BaAuZn₂Ga intermetallic (Fmm2) by r2SCAN → lattice constant a 6.414 Å, lattice constant b 6.534 Å, lattice constant c 10.60 Å, density 7.993 g/cm³, mean distance to the nearest neighbour 2.782 Å, mean distance from Ba to its 18 nearest neighbours 3.554 Å
ThCr2Si2-type Fe₂TbGe₂ (100) surface, 4.0 Å thick film by PET-OMat-S (machine-learned potential) → surface energy 1.40 J/m²
HgZn₂Te₃ (mercury zinc telluride) (Imm2) by MACE-MPA-0 (machine-learned potential) (remark: without LO-TO splitting) → highest zone-center phonon frequency 163 cm⁻¹
Ga₇As₅Sb₂ (Cm), Si atom occupying a Sb lattice site (Si(Sb)) (site 1 of 2), substituted fraction x = 1/6 by r2SCAN → substitution energy 0.53 eV
ordered Mg₀.₂Cd₀.₈Te (R3m), Sb atom occupying a Te lattice site (Sb(Te)) (site 4 of 5), substituted fraction x = 1/20 by r2SCAN → lattice constant a 4.612 Å, lattice constant c 56.87 Å, mean distance from the doped site to its 4 nearest neighbours 2.796 Å, change in volume per atom -0.130 %
K₂Ag₂TiSe₄ (potassium silver titanium selenide) (C222), neutral Ti-site vacancy (V(Ti)), 36 atoms/cell by DD-RSH-CAM (remark: doubtful: the moment doesn't fit the electron count, so bands are partly filled on this k-mesh) → calculated widest gap near the Fermi level 1.474 eV, calculated gap between filled and empty levels 0.000 eV, net spin moment of the cell 3.5 μB, largest spin moment on one atom 0.467 μB
Mg3CdSe4 (P-43m), Sb substituting for Se, 1 in 16 by optB88-vdW → net spin moment of the cell 0.998 μB, largest spin moment on one atom 0.222 μB
IrGe₄ (iridium germanide) (P3₁21), Lu atom occupying an Ir lattice site (Lu(Ir)), substituted fraction x = 1/6 by PBEsol → substitution energy 1.86 eV
orthorhombic Ga2Se3 (Imm2), Al substituting for Ga, 1 in 18 by r2SCAN → lattice constant a 3.856 Å, lattice constant b 11.65 Å, lattice constant c 5.635 Å, mean distance from the doped site to its 4 nearest neighbours 2.408 Å, change in volume per atom 0.005 %
TiPd2In (Fm-3m), (110) surface, 4.5 Å film by HSE06 (remark: doubtful: it includes the strain energy of another functional's geometry) → surface energy 1.32 J/m²
ordered RhIn₀.₂Al₀.₈ (101) surface (P4/mmm), 8.7 Å thick film by r2SCAN+D3(BJ)-ATM → work function 3.81 eV
RhPd₃As₈ (rhodium palladium arsenide) (R-3) by HSE06 (remark: doubtful: it includes the strain energy of another functional's geometry) → formation energy -0.48 eV per atom
CoNiCu₂ intermetallic (P3m1), (11-20) facet, 3.7 Å thick film by PBEsol → mean distance to the nearest neighbour 2.353 Å, distance between the film's outermost nuclei 2.427 Å, shortest distance between two atoms 2.158 Å
RbNbCl₆ (rubidium niobium chloride) (R-3m), (11-20) facet, 14.4 Å thick film by r2SCAN → electron affinity 5.34 eV
arsenopyrite-type rhodium diphosphide (100) surface (P2₁/c), 15.8 Å thick film by r2SCAN → electron affinity 5.21 eV
Y₈CN₃ (R-3m) by r2SCAN → lattice constant a 7.065 Å, lattice constant c 17.85 Å
SrY₃Zn₄ intermetallic (P4/mmm), neutral Y-site vacancy (V(Y)) (site 2 of 3), 32-atom host supercell, chemical potentials taken from the elemental phases by r2SCAN+SOC (remark: doubtful: it includes the strain energy of another functional's geometry) → formation energy 1.93 eV
SrMg₂SnSi (strontium magnesium tin silicide) (I4mm) by LDA (remark: without LO-TO splitting) → highest zone-center phonon frequency 324 cm⁻¹
Ni₂AgIn intermetallic (P-3m1) by HSE06 (remark: doubtful: it includes the strain energy of another functional's geometry) → formation energy 0.11 eV per atom
Zr₂Hf₄C₃N₃ (Pmm2), neutral Zr-site vacancy (V(Zr)) (site 2 of 2), 24 atoms/cell by r2SCAN+SOC → density of states within about 0.4 eV of the Fermi level 0.125 states/eV per atom
RhAlCl₆ (rhodium aluminum chloride), 2D sheet by HSE06 → electron affinity 4.42 eV
Al₄B₂N₂AsP₃ (P1) by r2SCAN → hole mass (harmonic mean over directions) 0.403 m_e, energy of mixing from Al2BNP2 and Al2BNAs2 in the Cm structure -1.457 meV/atom
InCu₃O₂ (indium copper oxide) (Cmce) by HSE06 (remark: doubtful: it includes the strain energy of another functional's geometry) → formation energy -0.47 eV per atom
Zn₂TaN₃ (zinc tantalum nitride) (Cmc2₁), (100) facet, 4.9 Å thick film by HISS → calculated smallest direct gap 4.172 eV
PbCd₂ZnSe₄ (lead cadmium zinc selenide) (Cm) by LDA (remark: doubtful: it includes the strain energy of another functional's geometry) → formation energy -0.44 eV per atom
Cs2PbCl2IBr (Fmm2) by DD-r2SCANH → calculated band gap 4.49 eV
LaCoPO (lanthanum cobalt phosphide oxide) (P4/nmm), (100) facet, 3.9 Å thick film by PBEsol → mean distance to the nearest neighbour 2.166 Å, distance between the film's outermost nuclei 2.694 Å, shortest distance between two atoms 2.077 Å
2H-silver aluminium oxide by r2SCAN → volume 11.0 Å³ per atom [measured: volume 11.09 Å³/atom (diffraction)]
AgCd3PS6 (Cc) by HSE06 → calculated widest gap near the Fermi level 2.598 eV, calculated gap between filled and empty levels 2.598 eV
ordered AlAs₀.₅Sb₀.₅ (I-42d) by optB86b-vdW → elastic constant C13 44.88 GPa, elastic constant C33 89.57 GPa, elastic constant C44 43.28 GPa, Poisson's ratio (Hill average) 0.265, Vickers hardness (empirical estimate) 5.037 GPa
Rb2HgO2 (I4/mmm), (110) surface, 8.7 Å film by r2SCAN → electron affinity 1.40 eV
Nb₂Mo₂AlC₃ (niobium molybdenum aluminum carbide) (P6₃/mmc), P atom occupying a C lattice site (P(C)) (next to 3 Mo and 3 Nb), P doping level: 4.17% by r2SCAN → density of states within about 0.4 eV of the Fermi level 0.464 states/eV per atom